Cd5SSeTe3 (space group R3m, #160) by HSE => computed lowest direct bandgap 1.006 eV
C2N2O (space group Cmce) by DSH => computed lowest direct bandgap 9.714 eV
Ag3PO4 (space group P-43n) by PBE0 => computed lowest direct bandgap 2.651 eV, median photon energy hν for optical transitions 10.99 eV
Ga2Zn3CdAg2S8 (space group P1, #1), at 6 GPa by revPBE0 => computed lowest direct bandgap 3.720 eV
GaB3N4 (space group Imm2, #44) by r²SCAN => computed lowest direct bandgap 2.575 eV
C2H6Cl5SeTa (space group Cmc21), at 2 GPa by r²SCAN+D3(BJ) => computed lowest direct bandgap 2.403 eV
t-selenium, +4.5% shear strain between [11-20] and [0001] by r²SCAN+D3(BJ) (remark: doubtful: it relaxed to a cell whose proportions differ from the given one's by over 8%) => computed lowest direct bandgap 1.191 eV [experimental value: unstrained Se (P3221): smallest direct gap 1.95 eV (at an unstated temperature)]
C12H10Cl2HgN2O4 (space group P-1, #2), at 1 GPa by rVV10 => computed lowest direct bandgap 1.904 eV
La2MgSiO6 (space group R-3, #148), -2.4% biaxial strain in the (0001) plane by HSE => computed lowest direct bandgap 5.434 eV, harmonic average of the effective mass of holes over crystal directions 1.688 m_e, strain energy 16.53 meV atom⁻¹, ⟨σ∥⟩ (tension positive) -10.15 GPa
germanium ditelluride (GeTe2) (space group P41212, #92) by GGA-PBEsol (remark: doubtful: the gap is so narrow that the bands may be crossed or inverted) => computed lowest direct bandgap 0.130 eV
PtBr2I2 (space group Cmmm, #65) by HSEsol => computed lowest direct bandgap 1.118 eV
Sb4S3Se2Te (space group P3m1, #156), -1.5% uniaxial strain along [1-100] by GW (G₀W₀@HSE06) => computed lowest direct bandgap 0.816 eV
monoclinic yttria, +4.5% biaxial strain in the (010) plane by r²SCAN => computed lowest direct bandgap 4.577 eV [experimental value: unstrained Y2O3 (Ia-3): band gap 5.6 eV (approximate value)]
Zn5HgS5Se (space group P3m1, #156), -0.8% uniaxial strain along [0001] by GGA-PBEsol => computed lowest direct bandgap 1.003 eV
Zn5PbS4Te2 (space group R3, #146) by GW (G₀W₀@r²SCAN) => computed lowest direct bandgap 3.160 eV, median photon energy hν for optical transitions 6.072 eV
MgGeAs2 (space group I-42d), at 0.5 GPa by HSE => computed lowest direct bandgap 1.593 eV